DFT results

[SCAN] Sb2ScFeO6 in R3m (remark: not the ground state; doubtful: it includes the strain energy of another functional's geometry): formation enthalpy = -2.05 eV per atom
[DFT (PBEsol)] GeSi3C in P1: a-axis length = 3.546 Å, unit-cell edge length b = 5.097 Å, lattice parameter c = 9.454 Å
[DFT (PBEsol)] PtPd3Si2Ge2 in Cmc2_1, no. 36: N(E) within ~0.4 eV of EF = 0.271 states/eV per atom, PtPd3Si4–PtPd3Ge4 mixing energy (Cmc21 endmembers as reference) = 8.455 meV per atom
[HSE06@PBE] ZrSn2S6 in C2/m, no. 12, free-standing 2D crystal, number of layers: 1: valence band maximum below the vacuum level = 7.23 eV
[DFT (PBE)] (110)-oriented CoAg2Cu surface in P4mm, no. 99, 5.8 Å slab: work function Φ = 4.33 eV
[DFT (PBE)] ferroelectric LiTaO3, neutral vacant tantalum site (Va_Ta), 40-atom simulation cell, with respect to the elemental phases: defect formation enthalpy ΔHf = 17.78 eV
[AM05] (110)-oriented rock-salt ZrN surface, 9.7 Å slab (remark: doubtful: it includes the strain energy of another functional's geometry): surface energy γ = 2.88 J m-2
[DFT (PBE)] (001)-oriented rock-salt LiCl surface, 5.1 Å slab (remark: doubtful: it includes the strain energy of another functional's geometry): surface energy γ = 0.08 J m-2
[DFT (r2SCAN)] MnP-type PdGe: a-axis length = 5.739 Å, unit-cell edge length b = 3.588 Å, lattice parameter c = 6.271 Å; vs measured: a = 5.782, b = 3.481, c = 6.259 Å (on the paper's own axes)
[SevenNet-0 (machine-learned potential)] Al in I4/mmm, no. 139, substitutional germanium dopant (Ge_Al), 1 out of 36: substitution energy E_sub = 0.22 eV
[DFT (PBEsol)] (001)-oriented fcc Ni surface, 6.9 Å slab: mean NN distance = 2.407 Å, geometric slab thickness excluding atomic radii = 5.102 Å, shortest nearest-neighbor distance = 2.407 Å
[DFT (r2SCAN)] IrO2 in P42/mnm, F substituting for O, 1 in 16: N(E) within ~0.4 eV of EF = 0.475 states/eV per atom
[GFN1-xTB (tight binding)] ordered Sn0.25Si0.25Ge0.5 in P31m, no. 157: mean atomic volume = 25.6 A^3/atom
[PBE+D3] α-Al2S3 in P61, neutral S vacancy (site 2 of 3), 30-atom cell, Al-rich (remark: doubtful: it includes the strain energy of another functional's geometry): defect formation enthalpy ΔHf = 1.23 eV
[DFT (PBEsol)] WGeSi in I4mm: elastic stiffness constant C13 = 105.9 GPa, elastic stiffness constant C33 = 464.8 GPa, elastic stiffness constant C44 = 180.1 GPa
[DFT (PBEsol)] Al4PSb3 in Amm2: crystal density = 3.890 g/cc, mean NN distance = 2.528 Å, a-axis length = 4.237 Å, unit-cell edge length b = 8.482 Å, lattice parameter c = 11.98 Å, average bond length from Al to its 4 closest atoms = 2.598 Å
[DFT (PBEsol)] ScInN2 in R-3m, Zr substituting for In, under +1.6% of biaxial strain in the (0001) plane ({111} on the underlying cubic axes), 1 in 7: substitution energy E_sub = -3.47 eV
[DFT (LDA)] MnNiP in P-62m, neutral Mn-on-Ni antisite, 27-atom cell: N(E) within ~0.4 eV of EF = 0.609 states/eV per atom, spin polarization near EF = -37.70 %, total magnetic moment per cell = 24.05 μB, largest local magnetic moment (spin contribution) = 2.846 μB
[PET-MAD-S 1.6 (machine-learned potential)] Ta2TiC3 in P-3m1, (10-10) surface, 10.9 Å film: surface energy γ = 4.06 J m-2
[DFT (PBEsol)] BN, free-standing 2D crystal, at an in-plane biaxial strain of +1.6%: valence band maximum below the vacuum level = 5.95 eV
[DFT (PBE)] (010)-oriented SrGa2In2 surface in Imm2, no. 44, 9.8 Å slab: N(E) within ~0.2 eV of EF = 0.436 states/eV per atom
[DFT (PBE)] ordered In0.6Ga0.4As in I-4m2, no. 119: a-axis length = 4.251 Å, lattice parameter c = 30.14 Å, crystal density = 5.237 g/cc, mean NN distance = 2.592 Å, shortest nearest-neighbor distance = 2.529 Å
[DFT (LDA)] Ga3Al3As3Sb2P in P31m, no. 157: formation enthalpy = -0.33 eV per atom
[DFT (PBEsol)] Y2ScTl9 in P-3m1, no. 164: crystal density = 11.37 g/cc, mean NN distance = 3.236 Å, a-axis length = 6.612 Å, lattice parameter c = 7.959 Å, average bond length from Y to its 12 closest atoms = 3.299 Å
[DFT (PBEsol)] Ga8Te3SeS4, sheet: formation enthalpy = -0.48 eV per atom
[DFT (PBEsol)] (11-20)-oriented Zn2PI surface in P3m1, no. 156, 6.0 Å slab: surface energy γ = 0.35 J m-2
[DFT (PBEsol)] (110)-oriented delta-TiH2 surface in Fm-3m, no. 225, 10.8 Å slab: N(E) within ~0.2 eV of EF = 0.531 states/eV per atom
[DFT (PBEsol)] corundum V2O3 in R-3c: a-axis length = 4.774 Å, lattice parameter c = 14.23 Å; vs measured: a = 4.954 Å (corundum, X-ray diffraction)
[HSE06@PBE] (001)-oriented Ag4WO4 surface in I4/mmm, no. 139, 4.8 Å slab: CBM depth below vacuum = 3.47 eV
[PET-OMat-S (machine-learned potential)] Cu2ZnSnSTeSe2 in P1, no. 1: formation enthalpy = -0.36 eV per atom
[rSCAN] ordered Ba0.5Ca0.5Cd2Sb2 in P2/m, no. 10: N(E) within ~0.4 eV of EF = 0.030 states/eV per atom
[DFT (PBEsol)] (100)-oriented CoCu4 surface in C2/m, no. 12, 3.7 Å slab: total magnetic moment per atom = 0.32 μ_B/atom